Calculated properties

- TaWSSe₃ (P3m1), neutral selenium antisite on the sulfur site (Se_S), 24-atom supercell, referenced to the pure elements: optB88-vdW defect formation energy 0.59 eV
- CsI3 (Pnma), (010) surface, 6.8 Å film: PET-OMAD-S (machine-learned potential) surface energy γ 0.05 J m-2
- Co₄AlGa₃ (Im3̄m): PBE isotropic aggregate VP 5.834 km/s, vt (polycrystal) 3.047 km/s, Debye temperature from elastic constants 445.0 K
- alpha-cristobalite silica (1 0 0) surface, film 7.5 angstroms in thickness: HSE06@PBE CBM depth below vacuum 1.79 eV [experimental value: SiO2 (phase not stated): electron affinity = 0.9 eV]
- Sc2GaAlO6 (R3): r2SCAN+rVV10 calculated maximum gap around the Fermi energy 5.427 eV, calculated E_LUMO − E_HOMO 5.427 eV
- VW (Cmmm), (010) surface, 8.8 Å film: LDA density of electronic states g(E) within roughly 0.2 eV on either side of the Fermi level 0.900 states/eV per atom
- AuSn₂Sb₂ (0 0 1) surface (C2/c), film 6.5 angstroms in thickness: PBEsol surface energy γ 0.40 J m-2
- Sr₂BN₂Br (R3̄m), sulfur incorporated on the bromine sublattice (S_Br), sublattice concentration 1/4: MACE-MPA-0 (machine-learned potential) ΔE_sub 0.95 eV
- sulvanite-type copper tantalum sulfide, arsenic incorporated on the sulfur sublattice (As_S), As doping level: 6.25%: AM05 calculated maximum gap around the Fermi energy 1.756 eV, calculated E_LUMO − E_HOMO 0.000 eV [experimental value: undoped Cu3TaS4 (P-43m): optical gap = 2.7 eV (at an unstated temperature, by optical absorption)]
- Rb4SrMgZn2F12 (I4/mmm): PBE+D4 Rb₂MgZnF₆–Rb₂SrZnF₆ mixing energy (P4/mmm endmembers as reference) -15.52 meV per atom
- In₂PAs (112̄0) surface (R3m), film 6.4 angstroms in thickness: HSE06 calculated bandgap 1.17 eV
- TaCo₂ (Fd3̄m), iron incorporated on the cobalt sublattice (Fe_Co), sublattice concentration 1/16: MACE-MPA-0 (machine-learned potential) ΔE_sub 0.00 eV
- Si₂CGe (R3m), neutral interstitial germanium (Geᵢ), 28-atom supercell, referenced to the pure elements: AM05 (remark: doubtful: it includes the strain energy of another functional's geometry) defect formation energy 0.30 eV
- Ge (germanium) (I4₁/amd), neutral interstitial fluorine (Fᵢ), 32-atom simulation cell, +1% equibiaxial strain parallel to (001): PBE (remark: doubtful) density of electronic states g(E) within roughly 0.4 eV on either side of the Fermi level 0.113 states/eV per atom
- B₂NP (Cm), sulfur incorporated on the nitrogen sublattice (S_N) (site 2 of 3), sublattice concentration 1/6: LAK (remark: doubtful: it includes the strain energy of another functional's geometry) ΔE_sub 2.44 eV
- C (carbon), substitutional silicon (Si_C) in a sheet, Si doping level: 1.85%: PBE calculated E_LUMO − E_HOMO 0.000 eV, calculated maximum gap around the Fermi energy 0.314 eV
- In₃GaTeSe₃ (Cm), atomically thin sheet, number of layers: 2: HSE06@PBE calculated bandgap 1.56 eV
- TiGaCl₆ (R3), atomically thin sheet, 1 ML: PBEsol valence band maximum below the vacuum level 5.56 eV
- hexagonal Laves phase NbCr₂: PBEsol density of electronic states g(E) within roughly 0.4 eV on either side of the Fermi level 1.066 states/eV per atom
- HfZrN2 (P-6m2): PBE (remark: doubtful: the average over energy may be far from the value at the Fermi level itself, and can even change the other way) density of electronic states g(E) within roughly 0.4 eV on either side of the Fermi level 0.257 states/eV per atom
- CuP₂ (copper diphosphide) (P2₁/c), (1 1 0) surface, film 10.6 angstroms in thickness: PW91 calculated bandgap 0.00 eV [experimental value: bulk CuP2 (P21/c): band gap = 1.55 eV (optical absorption edge at room temperature)]
- Pb₄SOSeTe (P2/m): PBE max. Γ phonon freq. (computed cell) 284.6 cm⁻¹
- Cu₂GeSe₃ (copper germanium selenide) (Cc), (0 1 0) surface, film 6.0 angstroms in thickness: r2SCAN+rVV10 calculated bandgap 0.00 eV [experimental value: bulk Cu2GeSe3 (Cc): band gap = 0.81 eV (300 K, optical absorption edge)]
- orthorhombic nickel germanide (0 1 0) surface, film 5.2 angstroms in thickness: vdW-DF-cx work function φ 4.38 eV
- CrCo2 (I4/mmm), (001) surface, 10.3 Å film: PBEsol (remark: doubtful) surface energy γ 3.06 J m-2
- α-cristobalite GeO2 (P41212), N substituting for O, 1 in 16: r2SCAN (remark: doubtful: it includes the strain energy of another functional's geometry) ΔE_sub 4.63 eV
- NaLuO₂ (0 0 1) surface (I4₁/amd), film 5.0 angstroms in thickness: PBE CBM depth below vacuum 1.72 eV
- epsilon-molybdenum trioxide, atomically thin sheet, number of layers: 2: r2SCAN CBM depth below vacuum 6.60 eV [experimental value: MoO3 (Pnma): electron affinity = 6.4 eV]
- WMoB₄ (112̄0) surface (R3m), film 6.0 angstroms in thickness: PBEsol mean NN distance 1.880 angstrom, geometric slab thickness excluding atomic radii 4.652 angstrom, shortest interatomic distance 1.655 angstrom
- AuInSn₂ (1 1 0) surface (P4/mmm), film 9.7 angstroms in thickness: PBE (remark: doubtful: it includes the strain energy of another functional's geometry) surface energy γ 0.29 J m-2
- Pt₂PBr (R3m): PBE+D3(BJ) density of electronic states g(E) within roughly 0.2 eV on either side of the Fermi level 0.226 states/eV per atom, avg. Fermi velocity vF 3.613 10⁵ m/s
- GaAsP₂Se₆ (R3), atomically thin sheet, number of layers: 4: r2SCAN+rVV10 (remark: doubtful) CBM depth below vacuum 4.41 eV